As measured, Nb2AlC (P63/mmc) has a band gap of 0 eV (a metal, no gap). Calculations on Nb2AlC (space group R3m, no. 160) with hybrid DFT (HSE06) yield a calculated band gap of 0.00 eV.
Calculations on Ta5W3N8 (space group C2/m, no. 12) with DFT (r2SCAN) yield a calculated band gap of 0.00 eV.
Experiment gives GaAs (F-43m) a band gap of 1.43 eV (bulk). Calculations on ZB GaAs with hybrid DFT (HSE06) yield a calculated band gap of 1.39 eV.
Calculations on Cd5SSe4 (space group R3m, no. 160) with DFT (r2SCAN) yield a calculated band gap of 1.05 eV.
Calculations on InSn2 (space group Fmmm, no. 69) with vdW-DF-cx yield a calculated band gap of 0.00 eV.
Calculations on VNi5 (space group P-62m) with hybrid DFT (HSE06) yield a calculated band gap of 0.00 eV.
Calculations on Nb2Se3 (space group P2_1/m, no. 11) (on the lattice of Sb2Se3) with DFT-PBEsol yield a calculated band gap of 0.00 eV.
With hybrid DFT (HSE06), we obtain for BaPdAlSi2 (space group I4mm, no. 107) a calculated band gap of 0.00 eV.
With hybrid DFT (HSE06), we obtain for TiP (space group Fm-3m, no. 225) a calculated band gap of 0.00 eV.
Calculations on Mo2Ru3 (space group I4/mmm, no. 139) with hybrid DFT (HSE06) yield a calculated band gap of 0.00 eV.
With DFT (LDA), we obtain for rhombohedral perovskite KNbO3 (-2% biaxial strain in the (0001) plane) a calculated band gap of 2.15 eV.
Calculations on ZnGa3 (space group P-6m2, no. 187) (on the lattice of ZnAl3) with hybrid DFT (HSE06) yield a calculated band gap of 0.00 eV.